{"compound": "Ag2CdGeSeS3", "space_group": "Cm", "method": "LDA", "remark": "doubtful: it includes the strain energy of another functional's geometry", "formation energy [eV per atom]": -0.3}
{"compound": "barium zincate", "space_group": "P3121", "method": "PBEsol", "volume [Å^3/atom]": 16, "expt.": "volume 16.84 Å³/atom (diffraction)"}
{"compound": "NaBiHf2O6", "space_group": "R3", "system": "+3% axial strain in the [11-20] direction", "method": "r2SCANh", "theoretical minimum direct band gap [eV]": 4.428}
{"compound": "CaSr2Sb2", "space_group": "P-3m1", "method": "LDA", "formation energy [eV per atom]": -1.0}
{"compound": "tetrataenite (NiFe)", "system": "shear strain of +1.2% between the [001] and [100] directions", "method": "PBEsol", "lowest optical-branch frequency at the BZ center (negative for an imaginary mode) [1/cm]": 211.9}
{"compound": "Li2CoSnO4", "space_group": "P2/m", "method": "HISS", "volume [Å^3/atom]": 10}
{"compound": "Nb11Ni", "space_group": "Immm", "method": "HSE06", "formation energy [eV per atom]": 0.0}
{"compound": "AlB4P3As2", "space_group": "R3m", "system": "at 1.5 gigapascals", "method": "PET-OMAD-S (machine-learned potential)", "volume [Å^3/atom]": 14}
{"compound": "ordered Zr0.5Ti0.5Si", "space_group": "Amm2", "method": "RPA@r2SCAN", "mixing enthalpy with respect to Cmcm ZrSi and Cmcm TiSi [meV per atom]": 35.97}
{"compound": "TiNbMoCu", "space_group": "F-43m", "method": "r2SCAN", "remark": "without LO-TO splitting", "maximum zone-center phonon frequency (no LO-TO splitting) [1/cm]": 237}
{"compound": "tetragonal perovskite strontium hafnate", "system": "+4.5% biaxial (100) strain at constant perpendicular cell length", "method": "HSE06", "theoretical minimum direct band gap [eV]": 5.184, "expt.": "SrHfO3 (Pnma): band gap 6.1 eV (film, spectroscopic ellipsometry)"}
{"compound": "YNiAgZn", "space_group": "R3m", "method": "r2SCAN", "volume [Å^3/atom]": 18}